Calculated properties

r2SCAN meta-GGA run on Mg₄Ru₂AlIn (No. 12) finished: mean atomic volume = 18 Å^3/atom
r2SCAN meta-GGA run on ScZr₁₂Al₃ (No. 123), neutral Zr vacancy (V_Zr) (site 4 of 5), 32-atom host supercell, chemical potentials taken from the elemental phases finished: formation enthalpy = 2.3 eV
r²SCAN+D3(BJ) run on Sb₂S₃ (diantimony trisulfide) (No. 2), isolated sheet, 1 ML finished: cleaving energy = 0.3 J/m2
DFT-LDA run on Ge₂As₂Te₅ (No. 164), Ir dopant on a Ge site (Ir_Ge), substituted fraction x = 1/8 (remark: doubtful: it includes the strain energy of another functional's geometry) finished: substitution energy = 1.2 eV
r²SCAN+rVV10 run on ZrCoPt₂ (No. 123), Ir dopant on a Pt site (Ir_Pt), substituted fraction x = 1/16 finished: DOS near EF (about ±0.4 eV) = 0.367 states/eV per atom, spin polarisation of the electronic states near the Fermi level = -60.42 %, total spin moment ms of the cell = 8.168 Bohr magnetons, maximum atom-resolved spin moment = 1.375 Bohr magnetons
HSE06 hybrid DFT run on Sr3IrO6 (R-3), S substituting for O (site 1 of 2), 1 in 24 (remark: not the ground state) finished: calculated maximum gap around the Fermi energy = 1.792 eV, calculated HOMO-LUMO gap = 1.792 eV, total spin moment ms of the cell = 12 Bohr magnetons, maximum atom-resolved spin moment = 1.484 Bohr magnetons
WC run on CdHg₃Se₂Te₂ (No. 160), neutral Hg vacancy (V_Hg) (next to 1 Se and 3 Te), cell size N_atoms = 32 finished: calculated HOMO-LUMO gap = 0.000 eV
DFT (PBEsol) run on (110) Ti₂WRh surface (No. 123), film thickness 6.6 Å finished: workfunction = 4.6 eV
DFT (PBEsol) run on La₅Ga₂Sn (No. 140), neutral Ga antisite on the La site (Ga_La) (14-fold site), cell size N_atoms = 32 finished: DOS near EF (about ±0.4 eV) = 1.134 states/eV per atom
HISS run on TiMoS₂Se₂ (No. 6), I dopant on a S site (I_S) (site 3 of 4), 12.5% I doping finished: DOS near EF (about ±0.4 eV) = 0.278 states/eV per atom
MEAM (force field) run on Mn₂Co (No. 141) (remark: not the ground state) finished: GH = 50.00 GPa, E_Hill = 135.9 GPa, second-order elastic constant C11 = 201.3 GPa, second-order elastic constant C12 = 141.2 GPa, second-order elastic constant C13 = 139.8 GPa, second-order elastic constant C33 = 205.7 GPa
vdW-DF-cx run on (110) V₄Mo₅ surface (No. 139), film thickness 12.9 Å finished: workfunction = 4.4 eV
PET-OMat-S (machine-learned potential) run on Fe₃Pt (No. 166) finished: mean atomic volume = 13 Å^3/atom; vs experiment: Fe3Pt (Pm-3m): volume = 14.49 Å³/atom (diffraction)
r2SCAN meta-GGA run on Cs₂MnSe₂ (No. 72), Sb dopant on a Se site (Sb_Se), substituted fraction x = 1/12 (remark: not the ground state) finished: cell length a = 7.611 Å, length of lattice vector b = 14.60 Å, lattice parameter c = 6.819 Å, ⟨dNN⟩ (dopant site, 2-fold coordination) = 2.717 Å, volume change per atom = 1.687 %
DFT (PBEsol) run on (100) NbW₂Mo₄ surface (No. 69), film thickness 4.7 Å finished: workfunction = 4.0 eV
N12 run on (100) BaAuZnGa₂ surface (No. 119), film thickness 6.9 Å (remark: doubtful: it includes the strain energy of another functional's geometry) finished: surface energy = 0.7 J/m2